Calculated properties

Ti5MoN6 (C2/m), -1.2% uniaxial strain along [001] / SCAN / computed band gap: 0.00 eV
Ag2HfWS6 (R3) / HSE06@PBE / computed band gap: 1.05 eV
rhombohedral BiSbSe2Te (R3m), biaxial ε_∥ = -0.75%, (0001) plane / HSE06 / computed band gap: 0.71 eV; vs observed: unstrained BiSbSe2Te (alloy, R-3m): band gap 0.16 eV (300 K, onset of infrared transmittance)
Ba3PBi (P-6m2) / HSE06@PBE / computed band gap: 0.74 eV
rhombohedral Bi2CoMnV2 (R3m) / PBE+U / computed band gap: 0.50 eV
Ruddlesden-Popper SnSr2O4 (I4/mmm) / r2SCAN+rVV10 / computed band gap: 3.60 eV; vs observed: SnSr2O4 (Cmce): optical gap 4.6 eV (roughly, at an unstated temperature, by optical absorption)
Rh2O3(II)-type In2O3 / PBE / computed band gap: 0.74 eV; vs observed: In2O3 (cubic, Ia-3): band gap 2.8 eV
monoclinic Al6WTi (C2/m), +3% [010] uniaxial strain / WC / computed band gap: 0.00 eV
KScTi2O6 (P4/mmm) / PBE / computed band gap: 1.86 eV
zinc-blende SiGe (F-43m), +0.75% biaxial strain in the (001) plane / PBE0@PBE / computed band gap: 1.55 eV; vs observed: Si0.5Ge0.5 (alloy, amorphous): optical gap 1.43 eV (film, hydrogenated a-Si,Ge:H, about 50 at.% Ge, magnetron sputtered, Tauc plot)
orthorhombic Co3Mo3Ta2 (Amm2), pressure: 7.5 GPa / PBE / computed band gap: 0.00 eV
tetragonal LaOCl (P4/nmm), +3% biaxial strain in the (100) plane / HSE06@PBE / computed band gap: 6.56 eV
tetragonal Ga3Al5N8 (P-4), biaxial ε_∥ = -1.2%, (100) plane / r2SCAN / computed band gap: 3.71 eV
hexagonal GaBNP (P-6m2), biaxial ε_∥ = +1.2%, (0001) plane / PBE+D3(BJ) / computed band gap: 0.29 eV
monoclinic Zn3Mg2O5 (Cm), +1% [100] uniaxial strain / HSE06@PBE / computed band gap: 3.46 eV; vs observed: Zn0.6Mg0.4O (alloy, wurtzite, P63mc): optical gap 4.35 eV (film, 298 K, approximate, excitonic absorption edge, barrier layers, optical transmittance)
GaP / PBE0 / computed band gap: 3.05 eV; vs observed: band gap 2.2 eV (p-type)